With LDA, we obtain for hexagonal diamond Si (space group P63/mmc) (+1.6% uniaxial strain along [0001]) (remark: without LO-TO splitting) a top optical phonon of 505 cm⁻¹. Measurements on unstrained Si (4-layer polytype, P63/mmc) find a highest zone-centre phonon of 516 cm⁻¹ (powder, Raman at room temperature).
With PBEsol, we obtain for trigonal NaK2Cl3 (space group P-3m1, no. 164) (-0.75% equibiaxial strain in (0001)) (remark: without LO-TO splitting) a top optical phonon of 204 cm⁻¹.
With rigid-ion Morse (force field), we obtain for monoclinic Zn5CoO6 (space group Cm, no. 8) (remark: not the ground state; without LO-TO splitting) a top optical phonon of 659 cm⁻¹.
Calculations on Hf3CrC2N2 (space group P4mm) with MACE-MPA-0 (machine-learned potential) (remark: without LO-TO splitting) yield a top optical phonon of 595 cm⁻¹.
With PBE, we obtain for CsCl-type cesium iodide (remark: without LO-TO splitting) a top optical phonon of 47 cm⁻¹. Experimentally, CsI (Pm-3m) has a highest zone-centre phonon of 63.7 cm⁻¹ (give or take 1.7).
Calculations on monoclinic NiWSi4 (space group C2/m, no. 12) with PET-OMat-S (machine-learned potential) (remark: without LO-TO splitting) yield a top optical phonon of 398 cm⁻¹.
With GFN1-xTB (tight binding), we obtain for a 2D form of tungsten disulfide (in-plane strain: +0.75%, biaxial) (remark: without LO-TO splitting) a top optical phonon of 445 cm⁻¹.
Calculations on Cd2Cu3S3Se2 (space group R3m) with MACE-MPA-0 (machine-learned potential) (remark: without LO-TO splitting) yield a top optical phonon of 297 cm⁻¹.